cubic Hf₃Ru₄Si (Im3̄m)
functional: r²SCAN
E_form: -0.85 eV atom⁻¹

orthorhombic ZnMgTe₂ (Pmc2₁), -2.4% biaxial strain in the (100) plane
functional: LDA
calculated direct band gap: 1.396 eV

rhombohedral Ta₂BaAs₂O₁₁ (R3̄m), +2.4% biaxial strain in the (11-20) plane, other dimensions held
functional: PBEsol
lowest ω_opt(Γ) (< 0 if imaginary): -67.49 cm⁻¹
mean high-frequency relative permittivity: 3.887
directionally averaged long-wavelength refractive index: 1.971

Li2H4O2BrI (Pmm2)
functional: GW (G0W0 from r²SCAN)
calculated direct band gap: 6.521 eV

NbAgCo3Ni (R3m), -0.75% biaxial strain in the (0001) plane
functional: PBEsol+DMFT
largest lasting magnetic moment of any d shell in the paramagnetic regime: 0.533 Bohr magnetons
largest instantaneous d-electron local moment: 1.767 Bohr magnetons
ratio of the quasiparticle effective mass to the band mass: 1.894

Hf3Zr2S6Se4 (P3m1)
functional: HSE06+D3(BJ)
calculated energy band gap: 0.73 eV

tetragonal CuPdSc₂ (P4/mmm), on the lattice of Sc2PdAg
functional: r²SCAN
average nearest-neighbour interatomic distance: 2.900 angstrom
average distance from the Cu site to its 8 nearest neighbors: 2.893 angstrom

monoclinic Mo₄TeSSe₆ (Cm)
functional: HSE06+D3(BJ)
mh* (harmonic average over directions): 0.796 mₑ
mixing energy relative to Mo₂SSe₃ and Mo₂TeSe₃ in the C2/m structure: 1.041 meV per atom

tetragonal Ga₂Ti₆C (P4/mmm), +2% uniaxial strain along [001]
functional: r²SCAN
avg. transverse strain εT: -0.524 %

3R-molybdenum(IV) telluride, -1.5% biaxial strain in the (0001) plane
functional: HSE06
calculated direct band gap: 1.643 eV
experiment: MoTe2 (P63/mmc): smallest direct gap = 1.06 eV (roughly, as the A exciton's energy, at an unstated temperature, by spectroscopic ellipsometry, on exfoliated multilayer flakes)

rhombohedral TiTeH₂ (R3̄m)
functional: LDA
calculated energy band gap: 0.00 eV

trigonal YLaCN₂O₂ (P3m1), at 20 GPa
functional: HISS+SOC
volume: 13.3 Å³ per atom

monoclinic Cd₃PBrI₂ (Pm)
functional: PBEsol
remark: without LO-TO splitting
highest optical phonon frequency at Γ: 347 cm⁻¹

w-boron monoarsenide, at 16 GPa
functional: PBEsol
directionally averaged long-wavelength refractive index: 3.073
ne − no: 0.090
experiment: BAs (zincblende, F-43m) at ambient pressure: refractive index = 3.04 (at 908 nm)

LiAg4H5 (I4/m)
functional: r²SCAN
volume: 10.9 Å³ per atom

PdTe (Cmcm)
functional: HSE06
volume: 21.4 Å³ per atom
experiment: PdTe (P63/mmc): volume = 21.17 Å³/atom (diffraction)